Crystal; Symmetry; Functional; Volume [Å³ per atom]; measured
monoclinic ordered Ge₀.₂₅Si₀.₇₅O₂; C2; PBE; 15.3; -
alpha-zirconium; P6₃/mmc; optB88-vdW; 23.4; volume 23.28 Å³/atom (diffraction)